{"compound": "boron arsenide", "space_group": "P63/mmc", "method": "rev-vdW-DF2", "remark": "doubtful", "C44 [GPa]": 6.31, "Poisson's ratio (Hill)": 0.230, "lab value": "BAs (cubic, F-43m): Poisson's ratio 0.22"}
{"compound": "TiCu", "space_group": "R-3m", "method": "EAM (force field)", "remark": "doubtful: it relaxed to a cell whose proportions differ from the given one's by over 8%", "C44 [GPa]": 32.54, "Poisson's ratio (Hill)": 0.355, "polycrystalline longitudinal elastic wave velocity v_l [km s⁻¹]": 4.578, "aggregate shear-wave velocity V_S [km s⁻¹]": 2.171, "elastic Debye temperature θ_D [K]": 294.7, "lab value": "Cu0.5Ti0.5 (alloy, amorphous): Debye temperature 326 K (calorimetric, melt-spun ribbon, from low-temperature T^3 term, pulse calorimetry); TiCu (amorphous): Poisson's ratio 0.36 (293 K)"}
{"compound": "ordered MgS0.8Se0.2", "space_group": "R3m", "method": "MACE-MPA-0 (machine-learned potential)", "C44 [GPa]": 16.27}
{"compound": "In3As2Sb", "space_group": "I-4m2", "method": "DFT-LDA", "C44 [GPa]": 33.38, "Poisson's ratio (Hill)": 0.297, "empirically predicted hardness H_V [GPa]": 3.855, "polycrystalline longitudinal elastic wave velocity v_l [km s⁻¹]": 3.920, "aggregate shear-wave velocity V_S [km s⁻¹]": 2.106, "elastic Debye temperature θ_D [K]": 226.2}
{"compound": "iron monosilicide", "space_group": "P213", "system": "at the lattice parameters of OsSi", "method": "DFT (PBEsol)", "C44 [GPa]": 77.85, "maximum atom-resolved spin moment [μB]": 1.181, "Poisson's ratio (Hill)": 0.074, "polycrystalline longitudinal elastic wave velocity v_l [km s⁻¹]": 4.957, "aggregate shear-wave velocity V_S [km s⁻¹]": 3.362, "elastic Debye temperature θ_D [K]": 459.7, "lab value": "unstrained FeSi (P213): C44 125.2 GPa (single crystal, 300 K), Debye temperature 680 K (single crystal, from elastic constants, from measured low-temperature elastic constants)"}
{"compound": "Ni3Pd3Sb2", "space_group": "I-4m2", "method": "MACE-MPA-0 (machine-learned potential)", "C44 [GPa]": 60.16}
{"compound": "tantalum arsenide", "space_group": "I41md", "method": "DFT (PBE)", "C44 [GPa]": 89.20, "Poisson's ratio (Hill)": 0.276, "polycrystalline longitudinal elastic wave velocity v_l [km s⁻¹]": 4.989, "aggregate shear-wave velocity V_S [km s⁻¹]": 2.775, "elastic Debye temperature θ_D [K]": 353.5}
{"compound": "Na4PtPd", "space_group": "R-3m", "method": "DFT (PBEsol)", "remark": "doubtful", "C44 [GPa]": 10.00, "Poisson's ratio (Hill)": 0.321, "polycrystalline longitudinal elastic wave velocity v_l [km s⁻¹]": 2.857, "aggregate shear-wave velocity V_S [km s⁻¹]": 1.466, "elastic Debye temperature θ_D [K]": 165.6}
{"compound": "Co3PtSi4", "space_group": "R3", "method": "PET-OMat-S (machine-learned potential)", "C44 [GPa]": 71.41}
{"compound": "elemental silver", "space_group": "Fm-3m", "method": "DFT (PBE)", "C44 [GPa]": 41.46, "Poisson's ratio (Hill)": 0.363, "polycrystalline longitudinal elastic wave velocity v_l [km s⁻¹]": 3.561, "aggregate shear-wave velocity V_S [km s⁻¹]": 1.651, "elastic Debye temperature θ_D [K]": 212.0, "lab value": "C44 46 GPa (single crystal, 300 K), Poisson's ratio 0.37 (fcc, annealed), longitudinal speed of sound 3.6 km/s (isotropic), transverse speed of sound 1.61 km/s (isotropic), Debye temperature 226 K"}
{"compound": "Cu3Au-type MnNi3", "method": "DFT (PBEsol)", "C44 [GPa]": 150.8, "maximum atom-resolved spin moment [μB]": 2.969, "Poisson's ratio (Hill)": 0.275, "polycrystalline longitudinal elastic wave velocity v_l [km s⁻¹]": 6.284, "aggregate shear-wave velocity V_S [km s⁻¹]": 3.499, "elastic Debye temperature θ_D [K]": 525.5, "lab value": "ordered moment 3.5 μB (for Mn, roughly)"}
{"compound": "Ga3Al3As5Sb", "space_group": "P3m1", "method": "PET-OMat-S (machine-learned potential)", "C44 [GPa]": 30.42}